Computed values

Within DFT-PBEsol, Ag1 Au1 Mg2 (space group P4/mmm) is found to have a calculated bandgap energy of 0.00 eV.

Ba1 C1 Se1 Sn1 (space group R3m) (P = 2 GPa) was studied in DFT-HSE06, where its calculated bandgap energy equals 0.00 eV.

O6 Sr2 Ta1 Ti1 (space group P4/mmm) ([110]–[001] shear strain: +2.25%) was studied in vdW-DF-C09, where its calculated bandgap energy equals 0.00 eV.

Al3 N8 Ta3 (space group Pm) (+0.75% biaxial strain parallel to (001)) was studied in HSE06@PBE, where its calculated bandgap energy equals 3.30 eV.

Within HSE06@PBE, Ca1 H4 Rb2 (space group I4/mmm) (-3% equibiaxial strain in (110), other strain components zero) is found to have a calculated bandgap energy of 4.47 eV.

Within PBE0@PBE, tin(IV) oxide (space group R32) is found to have a calculated bandgap energy of 4.46 eV. Experiment gives SnO2 (P42/mnm) a band gap of 3.6 eV (300 K, optical).

Al2 S1 Se1 (space group P3m1) (P3m1 atomic arrangement with 33% mixed pairs) was studied in r²SCAN+D4, where its calculated bandgap energy equals 1.53 eV.

Ca2 Mg1 O6 Zn3 (space group R3) (-2% biaxial strain parallel to (0001)) was studied in HSE06@PBE, where its calculated bandgap energy equals 3.39 eV.

Within HSE06@PBE, Cd1 O2 Sn1 (space group P4mm) (in the MgSnO$_{2}$ lattice) is found to have a calculated bandgap energy of 0.98 eV.

AlB3As4 (space group Pmm2) (at 1 GPa) was studied in PBE+D3(BJ), where its calculated bandgap energy equals 0.00 eV.

Ge1 O8 Ti2 Zr1 (space group Cmm2) was studied in DFT-PBEsol, where its calculated bandgap energy equals 1.58 eV.

Within DFT-PBE, Co3 Rh1 (space group Pmm2) (-1.5% [001] uniaxial strain) is found to have a calculated bandgap energy of 0.00 eV.